DFT results

[PET-OMAD-S (machine-learned potential)] TaRb3O8 (space group No. 121): atomic volume = 16.5 Å^3/atom [lab value: volume 16.76 Å³/atom (diffraction)]